Relaxed structures from a DFT study of Pd on Cd's site in CdS (P63mc)

They can include metastable forms and reference structures, such as a clean host or a free molecule. Learned potentials proposed many of the starting structures, and made any amorphous part.

A periodic cell (Cd23PdS24, charge +3, net moment 1 μB), relaxed in DD-RSH-CAM with forces of up to 0.16 eV/Å left:
48
Lattice="8.2872 0 -6.7361 -4.1436 7.1769 -6.7361 4.1436 7.1769 6.7361" pbc="T T T"
Cd 4.17 4.821 -10.097
Cd 6.062 8.494 -10.138
S 4.19 4.845 -7.566
S 6.201 8.292 -7.608
S 2.151 8.355 -7.629
Cd 6.303 5.92 -6.68
Cd 2.088 6.007 -6.686
Cd 8.268 9.383 -6.673
Cd 4.21 9.542 -6.702
Cd 6.358 12.84 -6.663
Cd 3.712 2.69 -6.561
Cd 0.484 9.812 -6.603
S 8.136 2.7 -4.214
S 2.035 6.003 -4.167
S 6.182 6.092 -4.177
S -0.07 9.548 -4.227
S 4.065 9.641 -4.181
S 6.267 13.218 -4.212
S 4.08 2.44 -4.129
S -2.059 6.069 -4.141
S 8.267 9.593 -4.135
Cd 6.173 1.23 -3.414
Cd 4.132 4.882 -3.375
Cd 6.135 8.473 -3.362
Cd 4.163 12.051 -3.432
Cd 2.025 8.38 -3.342
Cd 0.034 11.907 -3.348
Cd 0.011 4.845 -3.223
Cd 8.255 5.079 -3.246
S 1.017 0.868 -1.268
S 11.446 8.04 -1.017
S 4.173 12.062 -0.902
S 4.162 4.819 -0.847
S 8.318 4.81 -0.758
S 2.05 8.259 -0.817
S 6.183 8.38 -0.82
S 0.085 11.737 -0.835
S 0.105 4.52 -0.618
Cd 4.053 9.64 -0.205
Cd 6.225 5.999 0.017
Cd 2.132 5.931 0.141
Cd 2.071 12.876 0.133
Pd 0.299 2.349 0.338
S 4.074 9.793 2.343
S 6.18 6 2.537
S 2.132 6.038 2.666
Cd 6.048 8.442 2.907
Cd 2.135 8.486 3.106

A periodic cell (Cd23PdS24, charge +2, net moment 2 μB), relaxed in DD-RSH-CAM:
48
Lattice="8.2872 0 -6.7361 -4.1436 7.1769 -6.7361 4.1436 7.1769 6.7361" pbc="T T T"
S 4.112 4.779 -7.577
S 2.058 8.387 -7.588
S 6.201 8.357 -7.597
Cd 6.246 13.138 -6.751
Cd 4.147 2.416 -6.705
Pd 8.275 2.385 -6.74
Cd 2.05 5.988 -6.728
Cd 6.165 5.973 -6.74
Cd 4.141 9.581 -6.724
S 8.294 2.398 -4.365
S 4.14 2.387 -4.177
S -2.06 5.972 -4.168
S 2.053 5.98 -4.189
S 6.207 5.984 -4.216
S 0.012 9.566 -4.217
S 4.152 9.583 -4.197
S 8.307 9.56 -4.193
S 6.229 13.172 -4.229
Cd 6.211 1.188 -3.377
Cd 0.008 4.751 -3.372
Cd 4.135 4.795 -3.384
Cd 8.278 4.815 -3.393
Cd -2.046 8.369 -3.389
Cd 2.085 8.375 -3.369
Cd 6.221 8.379 -3.377
Cd 0.018 11.949 -3.378
Cd 4.152 11.981 -3.383
Cd 8.277 11.955 -3.377
S 8.298 4.798 -0.863
S 1.919 1.259 -0.775
S -0.012 4.624 -0.772
S 4.137 4.778 -0.847
S 2.063 8.33 -0.833
S 6.26 8.363 -0.842
S 10.496 8.458 -0.791
S 0.003 11.936 -0.844
S 4.116 11.991 -0.845
Cd 4.159 9.568 -0.071
Cd 4.136 2.407 -0.003
Cd 2.092 5.958 0.031
Cd 6.211 5.973 0.001
Cd 0.001 9.542 0.002
Cd 2.044 13.123 0.038
S 6.219 5.998 2.539
S 4.162 9.579 2.472
S 2.083 5.993 2.561
Cd 2.115 8.402 3.328
Cd 6.188 8.383 3.353

A periodic cell (Cd23PdS24, charge +1, net moment 3 μB), relaxed in DD-RSH-CAM:
48
Lattice="8.2872 0 -6.7361 -4.1436 7.1769 -6.7361 4.1436 7.1769 6.7361" pbc="T T T"
S 4.121 4.778 -7.578
S 2.057 8.384 -7.595
S 6.208 8.354 -7.6
Cd 6.184 5.96 -6.754
Cd 4.131 2.41 -6.707
Pd 8.275 2.387 -6.736
Cd 2.056 5.986 -6.737
Cd 4.144 9.566 -6.728
Cd 8.284 9.551 -6.738
Cd 6.227 13.139 -6.749
S 8.292 2.392 -4.353
S 4.136 2.392 -4.174
S -2.059 5.973 -4.171
S 2.062 5.983 -4.194
S 6.219 5.983 -4.226
S 0.014 9.575 -4.215
S 4.154 9.577 -4.199
S 8.305 9.559 -4.196
S 6.223 13.16 -4.221
Cd 6.208 1.183 -3.392
Cd 0.015 4.756 -3.385
Cd 4.147 4.802 -3.386
Cd 8.284 4.806 -3.397
Cd -2.04 8.373 -3.396
Cd 2.086 8.377 -3.373
Cd 6.226 8.374 -3.38
Cd 0.022 11.959 -3.376
Cd 4.15 11.971 -3.375
Cd 8.281 11.953 -3.381
S 8.292 4.785 -0.863
S 1.938 1.263 -0.774
S 0.002 4.636 -0.784
S 4.145 4.789 -0.846
S 2.057 8.333 -0.835
S 6.242 8.369 -0.84
S 10.463 8.441 -0.784
S -0.002 11.947 -0.838
S 4.115 11.989 -0.835
Cd 4.141 9.568 -0.052
Cd 4.141 2.417 -0.006
Cd 2.092 5.959 0.027
Cd 6.216 5.98 0.003
Cd 2.04 13.141 0.03
S 6.224 6.001 2.546
S 4.15 9.57 2.492
S 2.082 5.99 2.56
Cd 2.102 8.395 3.349
Cd 6.191 8.387 3.362

A periodic cell (Cd23PdS24, net moment 2 μB), relaxed in DD-RSH-CAM:
48
Lattice="8.2872 0 -6.7361 -4.1436 7.1769 -6.7361 4.1436 7.1769 6.7361" pbc="T T T"
S 4.099 4.78 -7.569
S 2.077 8.38 -7.619
S 6.173 8.409 -7.626
Cd -0.036 9.517 -6.775
Cd 4.207 2.394 -6.72
Cd 2.039 5.992 -6.736
Cd 6.117 6.045 -6.733
Cd 8.272 9.527 -6.737
Cd 4.122 9.607 -6.74
S 8.295 2.423 -4.4
S 4.138 2.39 -4.179
S -2.072 5.965 -4.176
S 2.045 5.987 -4.191
S 6.183 6.004 -4.195
S 0.004 9.561 -4.23
S 4.149 9.572 -4.205
S 8.312 9.554 -4.19
S 6.222 13.165 -4.229
Cd 6.259 1.219 -3.435
Cd 4.121 4.791 -3.369
Cd 8.272 4.781 -3.43
Cd -2.102 8.391 -3.444
Cd 2.073 8.38 -3.363
Cd 6.226 8.389 -3.352
Cd 0.006 11.944 -3.381
Cd 4.153 11.973 -3.387
Cd 8.275 11.956 -3.374
Cd -0.006 4.789 -3.293
S 8.3 4.815 -0.878
S 2.033 1.075 -0.791
S 4.097 4.759 -0.824
S 2.081 8.354 -0.822
S 6.268 8.362 -0.815
S 10.516 8.467 -0.766
S -0.011 11.914 -0.841
S 4.154 11.918 -0.849
S -0.106 4.801 -0.744
Pd 0.124 2.457 -0.107
Cd 2.028 5.965 0.029
Cd 6.193 5.951 -0.029
Cd 10.389 6.019 -0.038
Cd 4.175 9.535 0.011
Cd 2.075 13.044 0.027
S 6.215 5.966 2.514
S 2.08 6.006 2.57
S 4.179 9.588 2.554
Cd 6.224 8.341 3.397
Cd 2.118 8.402 3.413

A periodic cell (Cd23PdS24, charge -1, net moment 1 μB), relaxed in DD-RSH-CAM:
48
Lattice="8.2872 0 -6.7361 -4.1436 7.1769 -6.7361 4.1436 7.1769 6.7361" pbc="T T T"
Cd 4.125 4.85 -10.09
S 2 8.386 -7.554
S 4.073 4.804 -7.547
S 6.174 8.356 -7.523
Cd 8.248 9.578 -6.751
Cd 6.205 5.94 -6.723
Cd -2.101 6.04 -6.737
Cd 1.999 5.992 -6.712
Cd 4.084 9.572 -6.743
Pd 7.886 2.257 -6.405
S 4.122 2.4 -4.189
S -2.065 6.001 -4.171
S 2.013 5.989 -4.163
S 6.18 6.017 -4.165
S 0.017 9.596 -4.191
S 4.119 9.617 -4.192
S 8.255 9.635 -4.214
S 6.214 13.242 -4.211
S 8.376 2.51 -4.074
Cd 6.279 1.307 -3.388
Cd 4.109 4.798 -3.362
Cd 6.198 8.419 -3.377
Cd 4.138 12.033 -3.395
Cd 8.274 4.884 -3.288
Cd -2.044 8.395 -3.333
Cd 2.068 8.388 -3.346
Cd 2.043 1.234 -3.233
Cd -0.046 4.761 -3.239
S 10.283 8.394 -0.941
S 4.087 11.968 -0.853
S 4.086 4.776 -0.819
S 8.24 4.818 -0.756
S 2.017 8.317 -0.807
S 6.165 8.383 -0.844
S -0.032 11.967 -0.831
S 1.883 1.24 -0.735
S -0.114 4.602 -0.731
Cd 4.006 2.347 -0.017
Cd 1.926 5.868 -0.016
Cd 6.135 6.002 0.021
Cd 10.346 6.055 -0.03
Cd 4.089 9.567 -0.024
Cd 8.266 9.564 -0.009
S 2.054 6.022 2.527
S 4.159 9.602 2.498
S 6.186 6.039 2.56
Cd 2.072 8.433 3.289
Cd 4.119 4.815 3.365

A periodic cell (Cd23PdS24, charge -2), relaxed in DD-RSH-CAM:
48
Lattice="8.2872 0 -6.7361 -4.1436 7.1769 -6.7361 4.1436 7.1769 6.7361" pbc="T T T"
Cd 4.214 4.812 -10.064
S 2.057 8.427 -7.687
S 4.166 4.842 -7.53
S 6.249 8.342 -7.526
Cd -2.068 6.117 -6.762
Cd 2.072 6.069 -6.795
Cd 4.136 9.587 -6.845
Cd 4.155 2.444 -6.683
Cd 6.359 5.901 -6.739
Pd 7.508 1.843 -6.057
S 4.175 9.575 -4.259
S 4.078 2.418 -4.151
S -2.001 5.972 -4.203
S 2.106 6.005 -4.237
S 6.272 6.005 -4.175
S 0.078 9.588 -4.236
S 8.327 9.612 -4.226
S 8.485 2.494 -4.056
S 6.231 13.106 -4.105
Cd 6.312 1.277 -3.62
Cd 4.181 4.812 -3.369
Cd -1.973 8.358 -3.352
Cd 2.123 8.384 -3.386
Cd 6.26 8.411 -3.393
Cd 4.128 11.952 -3.374
Cd 0.059 4.802 -3.264
Cd 8.377 4.859 -3.306
Cd 2.059 1.212 -3.201
S 10.183 8.365 -0.961
S 6.209 8.415 -0.853
S 0.036 11.986 -0.853
S 0.043 4.639 -0.793
S 4.187 4.813 -0.826
S 8.392 4.854 -0.754
S 2.087 8.378 -0.844
S 4.135 11.996 -0.83
S 1.914 1.307 -0.731
Cd 4.071 2.356 -0.083
Cd 2.019 5.928 -0.06
Cd 6.271 6.015 -0.02
Cd 0.011 9.6 -0.03
Cd 4.144 9.599 -0.018
Cd 10.513 6.149 0.105
S 2.132 6.045 2.488
S 6.234 6.028 2.532
S 4.216 9.621 2.497
Cd 4.163 4.803 3.336
Cd 2.158 8.439 3.313

A periodic cell (Cd23PdS24, charge +4), relaxed in DD-RSH-CAM with forces of up to 0.15 eV/Å left:
48
Lattice="8.2872 0 -6.7361 -4.1436 7.1769 -6.7361 4.1436 7.1769 6.7361" pbc="T T T"
Cd 4.121 4.83 -10.061
S 6.18 8.307 -7.667
S 2.185 8.366 -7.677
S 4.14 4.863 -7.547
Cd 2.052 6.046 -6.66
Cd 8.226 9.415 -6.731
Cd 4.215 9.543 -6.687
Pd 8.323 2.356 -6.553
Cd 6.173 6.003 -6.643
Cd 0.526 9.808 -6.614
Cd 6.284 12.808 -6.64
Cd 3.701 2.704 -6.524
S 8.286 2.744 -4.368
S 6.168 6.087 -4.154
S 0.003 9.549 -4.225
S 4.092 9.646 -4.174
S 8.23 9.642 -4.194
S 6.264 13.258 -4.217
S 4.141 2.476 -4.101
S -2.059 6.008 -4.07
S 2.011 6.013 -4.127
Cd 6.245 1.275 -3.456
Cd -2.1 8.439 -3.446
Cd 6.16 8.469 -3.366
Cd 0.059 11.9 -3.357
Cd 4.186 12.048 -3.404
Cd 4.114 4.909 -3.334
Cd 8.258 5.09 -3.268
Cd 2.078 8.385 -3.298
Cd 0.014 4.821 -3.189
S 0.97 0.759 -1.206
S 11.427 8.007 -1.23
S 4.178 12.039 -0.873
S 4.139 4.823 -0.814
S 8.28 4.784 -0.791
S 2.04 8.257 -0.763
S 6.221 8.37 -0.827
S 0.051 11.79 -0.834
S 0.011 4.52 -0.5
Cd 4.099 9.604 -0.2
Cd 6.222 6.006 0.03
Cd 2.14 5.93 0.192
Cd 2.09 12.699 0.247
S 4.163 9.783 2.372
S 6.21 6 2.565
S 2.151 6.055 2.711
Cd 2.103 8.535 2.876
Cd 6.145 8.432 2.965

A periodic cell (Cd23PdS24, charge +4, net moment 2 μB), relaxed in DD-RSH-CAM:
48
Lattice="8.2872 0 -6.7361 -4.1436 7.1769 -6.7361 4.1436 7.1769 6.7361" pbc="T T T"
Cd 1.852 8.254 -10.005
S 4.091 4.798 -7.622
S 6.128 8.391 -7.62
S 2.037 8.331 -7.548
Cd 8.223 9.563 -6.821
Cd 2.024 5.971 -6.708
Cd 6.089 6.028 -6.728
Cd 4.07 9.544 -6.724
Cd 0.024 9.556 -6.687
Cd 3.723 2.584 -6.639
Cd 6.142 12.685 -6.627
S 7.694 2.013 -6.057
S 8.216 9.58 -4.264
S 8.185 2.337 -4.177
S 4.119 2.386 -4.226
S -2.146 5.96 -4.242
S 2.053 5.977 -4.199
S 6.131 5.965 -4.237
S 0.018 9.565 -4.187
S 4.116 9.559 -4.222
S 6.173 13.139 -4.22
Cd -0.056 4.819 -3.466
Cd 4.093 4.766 -3.352
Cd 8.245 5.014 -3.397
Cd -1.904 8.26 -3.359
Cd 6.167 8.35 -3.435
Cd 2.08 8.352 -3.357
Cd 4.108 11.92 -3.363
Cd 8.247 11.941 -3.396
S 2.185 1.062 -0.888
S 8.195 4.734 -0.92
S -0.1 4.928 -0.908
S 6.194 8.284 -0.908
S -0.031 11.963 -0.898
S 4.076 4.723 -0.847
S 2.038 8.384 -0.809
S 4.132 11.923 -0.844
Pd 0.828 2.867 -0.679
Cd 2.064 5.981 -0.06
Cd 4.167 9.537 -0.067
Cd 6.144 5.927 -0.008
Cd 2.047 13.04 -0.002
S 2.081 5.948 2.486
S 6.22 5.932 2.494
S 4.202 9.593 2.507
Cd 2.065 8.399 2.705
Cd 4.161 4.781 3.316
Cd 6.214 8.286 3.296

A periodic cell (Cd23PdS24, net moment 2 μB), relaxed in HSE06:
48
Lattice="8.2872 0 -6.7361 -4.1436 7.1769 -6.7361 4.1436 7.1769 6.7361" pbc="T T T"
S 4.105 4.813 -7.577
S 6.231 8.346 -7.617
S 2.125 8.388 -7.625
Cd 6.229 5.934 -6.775
Cd 4.044 2.443 -6.709
Cd -2.063 6.021 -6.708
Cd 2.042 6.012 -6.736
Cd 0.1 9.613 -6.735
Cd 4.185 9.57 -6.74
S 8.308 2.368 -4.408
S 4.129 2.405 -4.177
S -2.053 5.965 -4.166
S 2.047 5.972 -4.189
S 6.221 5.976 -4.229
S 0.037 9.592 -4.196
S 4.144 9.569 -4.205
S 8.28 9.578 -4.22
S 6.209 13.163 -4.233
Cd 6.244 1.216 -3.444
Cd 8.287 4.737 -3.435
Cd 4.147 4.802 -3.373
Cd -2.065 8.392 -3.433
Cd 2.082 8.361 -3.352
Cd 6.222 8.363 -3.387
Cd 4.15 11.963 -3.363
Cd 8.271 11.968 -3.381
Cd 2.079 1.203 -3.289
Cd 0.002 4.732 -3.324
Cd 10.334 8.387 -3.331
S 8.291 4.78 -0.882
S -0.014 4.586 -0.767
S 4.157 4.817 -0.833
S 2.034 8.324 -0.816
S 6.171 8.381 -0.849
S 10.286 8.489 -0.781
S -0.001 12.01 -0.822
S 4.125 11.957 -0.823
S 2.138 1.269 -0.744
Pd 0.003 2.243 -0.106
Cd 2.035 5.914 0.015
Cd 6.237 5.999 0.001
Cd 10.336 6.049 -0.042
Cd -0.015 9.598 -0.028
Cd 4.097 9.555 0.01
S 6.232 6.005 2.544
S 2.073 5.992 2.556
S 4.144 9.534 2.552
Cd 4.161 4.805 3.37

A periodic cell (Cd23PdS24, net moment 2 μB), relaxed in DD-RSH-CAM:
48
Lattice="8.2872 0 -6.7361 -4.1436 7.1769 -6.7361 4.1436 7.1769 6.7361" pbc="T T T"
S 4.108 4.818 -7.577
S 6.235 8.346 -7.614
S 2.124 8.392 -7.626
Cd 6.233 5.936 -6.774
Cd 4.044 2.446 -6.709
Cd -2.064 6.027 -6.707
Cd 2.043 6.015 -6.737
Cd 0.105 9.623 -6.733
Cd 4.187 9.569 -6.74
S 8.31 2.37 -4.4
S 4.13 2.401 -4.176
S -2.054 5.961 -4.166
S 2.047 5.967 -4.19
S 6.219 5.972 -4.229
S 0.036 9.586 -4.195
S 4.143 9.563 -4.205
S 8.275 9.577 -4.222
S 6.206 13.158 -4.23
Cd 6.246 1.213 -3.444
Cd 8.285 4.736 -3.435
Cd 4.145 4.799 -3.374
Cd -2.067 8.388 -3.43
Cd 2.081 8.356 -3.352
Cd 6.221 8.359 -3.387
Cd 4.149 11.957 -3.363
Cd 8.269 11.966 -3.381
Cd 2.079 1.199 -3.293
Cd 0.001 4.73 -3.323
Cd 10.327 8.382 -3.339
S 8.29 4.777 -0.882
S 0.002 4.601 -0.766
S 4.162 4.825 -0.833
S 2.036 8.333 -0.815
S 6.173 8.386 -0.849
S 10.273 8.467 -0.791
S 0.001 12.015 -0.824
S 4.123 11.964 -0.822
S 2.139 1.28 -0.744
Pd -0.005 2.253 -0.107
Cd 2.042 5.925 0.016
Cd 6.241 6.003 0
Cd 10.332 6.038 -0.039
Cd -0.015 9.604 -0.028
Cd 4.098 9.559 0.011
S 6.234 6.001 2.545
S 2.073 5.987 2.557
S 4.142 9.529 2.554
Cd 4.161 4.801 3.368
